Computed values

GGA-PBEsol gives the (112̄0) surface plane of ZnSe (space group R3m, no. 160) (4.0 Å thick film) an E_vac − E_VBM of 5.96 eV. Measurements on ZnSe (F-43m) find an ionisation energy of 6.7 eV (sum of band gap and electron affinity).
WC predicts that the (100) surface plane of SnS (space group I4/m, no. 87) (16.6 Å thick film) has an E_vac − E_VBM of 5.07 eV. Experiment gives SnS (Pnma) an ionisation energy of 4.71 eV (single crystal, (100) face, XPS valence band edge and secondary electron cutoff).
GGA-PBEsol predicts that the (112̄0) surface plane of MgCd₂ZnSe₄ (space group P3m1, no. 156) (8.4 Å thick film) has an E_vac − E_VBM of 5.96 eV.
GGA-PBEsol predicts that the (112̄0) surface plane of MgCdZn₂Te₄ (space group R3m, no. 160) (8.8 Å thick film) has an E_vac − E_VBM of 5.39 eV.
HSE gives a vanadium-on-tungsten substitution (next to 5 S and 1 Te) in a sheet of W₂S₃Te (1 of 12 replaced) (remark: doubtful) an E_vac − E_VBM of 5.97 eV.
r²SCAN predicts that the (010) surface plane of Na₂UO₃ (space group C2/m, no. 12) (10.2 Å thick film) has an E_vac − E_VBM of 2.16 eV.
r²SCAN gives the (101̄0) surface plane of AgBr₃ (space group R3̄m, no. 166) (12.1 Å thick film) an E_vac − E_VBM of 6.45 eV.
GGA-PBEsol predicts that a film, in (110) orientation, of SrSiAs₂ (approximately 10 Å thick, indexed in the unit cell of the ordered structure) has an E_vac − E_VBM of 4.29 eV.
HSE predicts that the (010) surface of Sr2ZnPBi (space group P21/m) (8.9 Å film) has an E_vac − E_VBM of 4.30 eV.
HSE12s predicts that a (001) film of CsAuTe (about 14 Å thick) has an E_vac − E_VBM of 4.03 eV.
GGA-PBEsol predicts that the (001) surface plane of ZrP₂O₇ (space group Pnnm, no. 58) (10.9 Å thick film) has an E_vac − E_VBM of 8.13 eV.
sX-LDA predicts that the (10-10) surface of LiAuH2 (space group R-3m) (9.1 Å film) has an E_vac − E_VBM of 4.96 eV.
MS-B86bl predicts that the (112̄0) surface plane of CdGaAsS (space group R3m, no. 160) (4.0 Å thick film) has an E_vac − E_VBM of 5.65 eV.
r²SCAN+rVV10 predicts that a two-dimensional crystal of VOBr₂ (space group Immm, no. 71) (layer count 3) has an E_vac − E_VBM of 6.59 eV.
HSE12+SOC predicts that the (100) surface of CuHg2BS4 (space group I-4) (13.6 Å film) has an E_vac − E_VBM of 6.45 eV.
GGA-PBEsol predicts that a sheet of Bi2S2Se has an E_vac − E_VBM of 6.38 eV.